{"compound": "C₆H₁₄As₄O₄Te₂", "space_group": "P1̄, triclinic", "method": "DFT (LDA)", "electron band mass [m_0]": 1.15}
{"compound": "Mo₃TiS₆Te₂", "space_group": "P3m1, trigonal", "system": "on the lattice of ZrMo3S6Te2", "method": "LAK", "computed E_gap [eV]": 0.00}
{"compound": "Cr3WTi2C6", "space_group": "C2/m", "method": "BEEF-vdW", "computed E_gap [eV]": 0.00}
{"compound": "L21 GaFe₂Ti", "system": "-1.5% biaxial strain in the (001) plane", "method": "PBEsol+DMFT", "largest lasting magnetic moment of any d shell in the paramagnetic regime [Bohr magnetons]": 0.459, "largest instantaneous d-electron local moment [Bohr magnetons]": 1.756, "quasiparticle mass renormalisation": 1.581}
{"compound": "AgNiIr₂Co₂", "space_group": "Amm2, orthorhombic", "method": "DFT-PBEsol", "volume per atom [Å³ per atom]": 12.7}
{"compound": "NbTaGe", "space_group": "P6̄2m, hexagonal", "method": "DFT (LDA)", "remark": "doubtful: it includes the strain energy of another functional's geometry", "enthalpy of formation [eV/atom]": -0.31}
{"compound": "CuCd₄O₅", "space_group": "R3m, rhombohedral", "system": "at 8 GPa", "method": "DFT-PBEsol", "total magnetic moment per atom [μB per atom]": 0.07}
{"compound": "VLuF₆", "space_group": "Fm3̄m, cubic", "method": "DFT-PBEsol", "remark": "doubtful: the average over energy may be far from the value at the Fermi level itself, and can even change the other way", "density of states N(E) averaged over approximately E_F ± 0.2 eV [states/eV per atom]": 0.911}
{"compound": "Ba2PbZr3O9", "space_group": "C2", "system": "+3.6% biaxial strain in the (100) plane, other dimensions held", "method": "DFT-HSE06", "computed min. direct gap [eV]": 5.024}
{"compound": "Sc₄Sr₂BaO₉", "space_group": "R3̄m, rhombohedral", "method": "MACE-MPA-0 (machine-learned potential)", "Hill shear modulus [GPa]": 50.96, "isotropic Young's modulus in the Voigt–Reuss–Hill (VRH) scheme [GPa]": 133.9, "elastic tensor component C11 [GPa]": 221.6, "elastic tensor component C12 [GPa]": 76.53, "elastic tensor component C13 [GPa]": 48.88, "elastic tensor component C33 [GPa]": 288.7}
{"compound": "BN", "space_group": "F-43m", "method": "DFT-PBEsol", "remark": "without LO-TO splitting", "highest optical phonon frequency at Γ [1/cm]": 1047, "experiment": "highest zone-centre phonon = 1054 cm⁻¹"}
{"compound": "Sr2Mn4Si3Ge", "space_group": "Amm2", "system": "at 8 GPa", "method": "HSEsol", "computed E_gap [eV]": 0.00}
{"compound": "L12 Cu₃Pd", "space_group": "Pm3̄m, cubic", "system": "-1.5% uniaxial strain along [110]", "method": "WC", "remark": "doubtful: the k-mesh, or the interpolation on it, may be too coarse", "density of states N(E) averaged over approximately E_F ± 0.2 eV [states/eV per atom]": 0.363, "⟨v_F⟩ [10⁵ m/s]": 7.061}
{"compound": "Hg₃Cd₅Se₆Te₂", "space_group": "R3m, rhombohedral", "system": "-0.75% uniaxial strain along [1-100]", "method": "Stillinger-Weber (force field)", "volume per atom [Å³ per atom]": 29.2}
{"compound": "BaTeF6", "space_group": "C2", "method": "DFT-HSE06", "computed E_gap [eV]": 5.96}
{"compound": "PbGe₇SeTe₇", "space_group": "Cm, monoclinic", "system": "-4.5% uniaxial strain along [100], other dimensions held", "method": "DFT-r2SCAN", "computed min. direct gap [eV]": 0.445}